Compound; Space group; System; Method; Remark; Result; measured
PdAg3Cu2Sn2; Pm; -0.5% biaxial strain in the (100) plane; PBEsol; -; "d_max from Pd to its first coordination shell 3.010 Å; perpendicular strain ε⊥ along the (100) normal 0.621 %"; -
GaAl; R-3m; -2% biaxial strain in the (0001) plane; PET-OMAD-S (machine-learned potential); -; "total energy per atom referenced to zero strain 3.369 meV per atom; mean in-plane stress σ∥ (positive = tensile) -1.656 GPa"; -
HgPbSTe; R3m; -; LDA; -; bulk elastic modulus 66 GPa; -
B1 ZnO; -; (110) biaxial strain, ε = -2%; PBE; -; "D_calc 6.761 g/cm³; ⟨dNN⟩ 2.126 Å; minimum first-shell distance around Zn 2.126 Å; d_max from Zn to its first coordination shell 2.169 Å; perpendicular strain ε⊥ along the (110) normal 1.951 %"; unstrained ZnO (rock salt, Fm-3m): density 6.91 g/cm³
Fe2AlB2 MAB phase; -; -; PBE; -; total magnetic moment per atom 0.54 μ_B/atom; saturation moment per atom 0.5 μB (orthorhombic AlFe2B2 type, powder, SQUID magnetometry)
rhombohedral CoNi3; R-3m, rhombohedral; -; PET-OMat-S (machine-learned potential); -; "isotropic shear modulus μ (Hill approximation) 97.23 GPa; Young's modulus E in the Hill approximation 250.5 GPa; elastic modulus C11 357.6 GPa; elastic modulus C12 132.9 GPa; elastic modulus C13 103.8 GPa; elastic modulus C33 379.2 GPa"; -
marcasite-type FeAs2; -; in the unit cell of RuAs2; PET-MAD-S 1.6 (machine-learned potential); -; "isotropic shear modulus μ (Hill approximation) 96.24 GPa; Young's modulus E in the Hill approximation 217.1 GPa; Poisson's ratio (Voigt–Reuss–Hill average) 0.128; longitudinal sound speed in the polycrystalline material 5.790 km s⁻¹; transverse sound velocity vt of the polycrystalline aggregate 3.782 km s⁻¹; θD from the mean sound velocity 480.7 K"; unstrained FeAs2 (Pnnm): Debye temperature 510 K (single crystal, calorimetric, specific heat)
In3B5N8; P3m1; -; revTPSS; -; calculated band-gap energy 0.00 eV; -
orthorhombic K2SnTe3; Cmce, orthorhombic; (010) biaxial strain, ε = -2.25%; PET-OMAD-S (machine-learned potential); -; mean atomic volume 33.8 A^3/atom; unstrained K2SnTe3 (Cmce): volume 36.01 Å³/atom (170 K, diffraction)
monoclinic Zr3NbMo2N6; Cm, monoclinic; (010) biaxial strain, ε = +1%; PET-MAD-S 1.6 (machine-learned potential); -; "total energy per atom referenced to zero strain 3.578 meV per atom; mean in-plane stress σ∥ (positive = tensile) 5.073 GPa"; -
BaPbTi2O6; Pm; -1.5% biaxial strain in the (001) plane, other dimensions held; PBEsol; -; calculated minimum direct band gap 1.816 eV; -
hexagonal CuInS2; P6_3/mmc, hexagonal; -; PBEsol+U; -; average electron effective mass 0.19 m_e; CuInS2 (I-42d): electron mass 0.16 m_e
orthorhombic Fe3CoNi8; Pmmm, orthorhombic; (100) biaxial strain, ε = -2.25%; EAM (force field); -; mean atomic volume 10.9 A^3/atom; -
monoclinic BaNCTeCl; P2_1/m, monoclinic; (100) biaxial strain, ε = -2.4%; PW91; doubtful; directionally averaged hole effective mass (harmonic mean) 1.293 m_e; -
trigonal La3Mn5SnO14; P321, trigonal; -; r²SCAN; -; max. atomic spin moment ms 3.980 μ_B; -
tetragonal MnRuCo2Pt2Ni2; P4/mmm, tetragonal; (001) biaxial strain, ε = -3.6%; PBE; -; mean atomic volume 12.5 A^3/atom; -